Calculated properties

| Formula | Symmetry | Case | Method | Result | experiment |
|---|---|---|---|---|---|
| UVC2 | No. 62 | - | r2SCAN meta-GGA | a-axis lattice constant 5.550 Å; unit cell dimension b 3.192 Å; lattice parameter c 10.74 Å; ρ_calc 10.93 g/cc; mean nearest-neighbour (NN) spacing 2.148 Å; shortest C–neighbor distance in the first coordination shell 2.057 Å | a = 5.523, b = 3.25, c = 10.714 Å (on the paper's own axes) |
| Ga5AlN2As4 | No. 156 | - | r2SCAN meta-GGA | a-axis lattice constant 3.759 Å; lattice parameter c 18.46 Å; ρ_calc 5.168 g/cc; mean nearest-neighbour (NN) spacing 2.213 Å | - |
| PbZnTe2 | No. 160 | +2% isotropic strain within the (0001) plane | HSE06+D3 | a-axis lattice constant 4.437 Å; lattice parameter c 25.14 Å; ρ_calc 6.135 g/cc; mean nearest-neighbour (NN) spacing 2.798 Å; shortest Zn–neighbor distance in the first coordination shell 2.598 Å; d_max from Zn to its first coordination shell 3.012 Å | - |
| FePt3Ni3 | No. 160 | - | DFT (PBEsol) | a-axis lattice constant 2.655 Å; lattice parameter c 44.21 Å; ρ_calc 15.09 g/cc; mean nearest-neighbour (NN) spacing 2.511 Å | - |
| Sc5SiSe4S | No. 12 | -2% isotropic strain within the (001) plane | r2SCAN meta-GGA | a-axis lattice constant 11.85 Å; unit cell dimension b 5.340 Å; lattice parameter c 7.676 Å; ρ_calc 4.319 g/cc; mean nearest-neighbour (NN) spacing 2.624 Å; shortest Si–neighbor distance in the first coordination shell 2.631 Å | - |
| FeIr2Zn | No. 123 | +2% isotropic strain within the (001) plane | DFT (PBEsol) | a-axis lattice constant 2.770 Å; lattice parameter c 6.928 Å; ρ_calc 15.80 g/cc; mean nearest-neighbour (NN) spacing 2.586 Å; shortest Zn–neighbor distance in the first coordination shell 2.674 Å; d_max from Zn to its first coordination shell 2.770 Å | - |
| cinnabar CdTe | No. 152 | - | DFT (PBEsol) | a-axis lattice constant 4.513 Å; lattice parameter c 10.22 Å; ρ_calc 6.632 g/cc; mean nearest-neighbour (NN) spacing 2.825 Å; shortest Cd–neighbor distance in the first coordination shell 2.825 Å; d_max from Cd to its first coordination shell 2.830 Å | CdTe (F-43m): density = 5.85 g/cm³ (300 K) |
| CaRh3Ge2 | No. 191 | ε_[0001] = -3%, uniaxial | r2SCAN meta-GGA | a-axis lattice constant 5.701 Å; lattice parameter c 3.605 Å; ρ_calc 8.084 g/cc; mean nearest-neighbour (NN) spacing 2.583 Å; shortest Ca–neighbor distance in the first coordination shell 3.292 Å; d_max from Ca to its first coordination shell 3.605 Å | - |
| AgAlGeS4 | No. 5 | - | HSE06 hybrid DFT | a-axis lattice constant 8.078 Å; unit cell dimension b 9.907 Å; lattice parameter c 12.66 Å; ρ_calc 3.482 g/cc; mean nearest-neighbour (NN) spacing 2.255 Å; conventional unit cell angle β 108.5 degrees | - |
| MgLa3Ce3Sn | No. 115 | +1% isotropic strain within the (110) plane | DFT (PBEsol) | a-axis lattice constant 4.876 Å; lattice parameter c 9.682 Å; ρ_calc 7.072 g/cc; mean nearest-neighbour (NN) spacing 3.414 Å; shortest Ce–neighbor distance in the first coordination shell 3.410 Å; d_max from Ce to its first coordination shell 3.474 Å | - |
| Ir2Pt | No. 164 | - | DFT (PBEsol) | a-axis lattice constant 2.731 Å; lattice parameter c 6.684 Å; ρ_calc 22.28 g/cc; mean nearest-neighbour (NN) spacing 2.686 Å | - |
| In3Al2GaN5As | No. 8 | - | r2SCAN meta-GGA | a-axis lattice constant 13.06 Å; unit cell dimension b 3.404 Å; lattice parameter c 8.321 Å; ρ_calc 5.756 g/cc; mean nearest-neighbour (NN) spacing 2.039 Å; conventional unit cell angle β 107.0 degrees | - |
| SnGe3Se2Te2 | R3m | -2.25% uniaxial strain along [1-100] | r2SCAN+rVV10 | a-axis lattice constant 4.059 Å; lattice parameter c 43.16 Å; ρ_calc 5.979 g/cc; mean nearest-neighbour (NN) spacing 2.743 Å; shortest Ge–neighbor distance in the first coordination shell 2.641 Å; d_max from Ge to its first coordination shell 3.209 Å | - |
| Ti3Ni4 | No. 148 | at p = 6 GPa | r2SCAN meta-GGA | a-axis lattice constant 11.04 Å; lattice parameter c 4.962 Å; ρ_calc 7.196 g/cc; mean nearest-neighbour (NN) spacing 2.414 Å; shortest Ni–neighbor distance in the first coordination shell 2.404 Å; d_max from Ni to its first coordination shell 3.046 Å | Ti3Ni4 (R-3) at ambient pressure: a = 11.24, c = 5.077 Å (hexagonal cell) |
| Ga5Al3TeSe7 | P3m1 | at 6 GPa | HSE06+D3 | a-axis lattice constant 3.678 Å; lattice parameter c 30.43 Å; ρ_calc 5.169 g/cc; mean nearest-neighbour (NN) spacing 2.416 Å; shortest Se–neighbor distance in the first coordination shell 2.403 Å; d_max from Se to its first coordination shell 2.419 Å | - |
| NbMo3Se7Te | No. 156 | -2% isotropic strain within the (0001) plane | r2SCAN+D3(BJ) | a-axis lattice constant 3.303 Å; lattice parameter c 26.28 Å; ρ_calc 7.095 g/cc; mean nearest-neighbour (NN) spacing 2.547 Å; shortest Te–neighbor distance in the first coordination shell 2.696 Å; d_max from Te to its first coordination shell 2.696 Å | - |